## RbAuCl4 in C2/c, neutral Au interstitial, 36-atom cell
DD-RSH-CAM results
calculated widest gap near the Fermi level: 2.279 eV
net spin moment of the cell: 1 μB
largest spin moment on one atom: 0.283 μB
measured: undoped RbAuCl4 (layered ABX4 type, monoclinic, C2/c): optical gap = 2.37 eV (powder absorption spectroscopy)

## Au1 Pd3 Sr4 Zn4 in Pm
HSE06 results
calculated band gap: 0.00 eV

## Pt1 S2 Se2 Sn1 in C2/m, free-standing 2D crystal, 1 layer
r2SCAN+D3(BJ) results
cleavage energy: 0.35 J/m²

## V2WSi6 in C222
HSE06 results
remark: doubtful: it includes the strain energy of another functional's geometry
energy of formation: -0.47 eV per atom

## Pd1 Se4 Sn1, Pd-site Cu (CuPd) in a sheet, 1 in 6
HISS results
calculated widest gap near the Fermi level: 0.682 eV
calculated gap between filled and empty levels: 0.682 eV
net spin moment of the cell: 1 μB
largest spin moment on one atom: 0.179 μB

## FeSi-type PdAl, Al-site Fe (FeAl), 1 in 16
HSE06 results
density of states within about 0.4 eV of the Fermi level: 0.236 states/eV per atom
spin polarisation near the Fermi level: 8.30 %
net spin moment of the cell: 4.117 μB
largest spin moment on one atom: 3.743 μB

## Pd2Au2Cu in C2/m, Cd substituting for Pd (next to 7 Au, 3 Cu and 2 Pd), 8.33% Cd
HSE06 results
density of states within about 0.4 eV of the Fermi level: 0.264 states/eV per atom

## Gd3 In1 O6 in R$\bar{3}$, In-site Zr (ZrIn) (site 2 of 2), 1 in 4
r²SCAN results
net spin moment of the cell: 85 μB
largest spin moment on one atom: 6.924 μB

## Ru1 Ta5 W4, film, in (110) orientation,, about 9 Å thick, with Ni for the outermost Ru
r²SCAN results
work function: 4.80 eV

## In1 Sb1 Sn2 (1 1 0) surface in I$\bar{4}$2d, 9.3 Å film
GGA-PBEsol results
remark: doubtful: the k-mesh, or the interpolation on it, may be too coarse
work function: 4.14 eV

## ZrNi2Sn in P63/mmc, (10-10) surface, 7.3 Å film
GGA-PBEsol results
calculated band gap: 0.00 eV
measured: bulk ZrNi2Sn (Heusler, Fm-3m): band gap = 0 eV (a metal, no gap)

## O3 Y2 in R$\bar{3}$c
GGA-PBEsol results
volume: 14.3 Å³ per atom
measured: O3 Y2 (Ia-3): volume = 14.87 Å³/atom (diffraction)

## Al4 Ga2 N3 P3 in P3m1, Ga-site In (InGa) (4-fold site), 1 in 8
WC results
calculated gap between filled and empty levels: 0.000 eV

## LaPt2Ge in Pnma
PET-OMat-S (machine-learned potential) results
remark: without LO-TO splitting
top optical phonon: 211 cm⁻¹

## As3 Ga4 In2 Sb3 (10$\bar{1}$0) surface in P31m, 19.1 Å film
HSE06 results
calculated band gap: 0.87 eV

## M-type GdTaO$_{4}$ (1 1 0) surface in C2/c, 4.8 Å film
HSE06 results
largest spin moment on one atom: 6.845 μB

## ordered Sr$_{2.5}$Ca$_{0.5}$Zn$_{2}$ in P4/mmm
GGA-PBEsol results
remark: without LO-TO splitting
top optical phonon: 132 cm⁻¹

## Ga1 Sb1 Se2 Te1, Se-site Br (BrSe) (2-fold site) in a sheet, 1 in 8
HSE06 results
calculated gap between filled and empty levels: 0.000 eV

## Cd5 Hg2 S6 Se1 in Imm2, neutral Cd-on-Hg antisite (CdHg) (next to 4 S), 28-atom cell, from the pure elements
PET-OMat-S (machine-learned potential) results
defect formation energy: -1.04 eV

## Cr1 N3 Ti1 Zr1 in I4mm
v2-sregTM results
density of states within about 0.4 eV of the Fermi level: 0.396 states/eV per atom
spin polarisation near the Fermi level: -9.03 %
largest spin moment on one atom: 2.422 μB

## SrZn2AlSi in I4mm
GGA-PBEsol results
bulk modulus: 66 GPa

## galena (PbS) in Fm$\bar{3}$m, Pb-site Y (YPb), 1 in 16
HSE06 results
remark: doubtful: it includes the strain energy of another functional's geometry
substitution energy: -3.37 eV

## Au1 La1 S2 (0 1 0) surface in C2/m, 9.2 Å film
HSE03 results
calculated smallest direct gap: 2.532 eV

## Hf1 O1 Zr2 in C2
MACE-MPA-0 (machine-learned potential) results
shear modulus (Hill average): 65.40 GPa
Young's modulus (Hill average): 172.2 GPa
highest zone-centre vibration of the computed cell: 393.3 cm⁻¹
energy of mixing from Zr3O and Hf3O in the P6322 structure: 3.652 meV/atom
Poisson's ratio (Hill average): 0.317
longitudinal speed of sound in a polycrystal: 5.278 km/s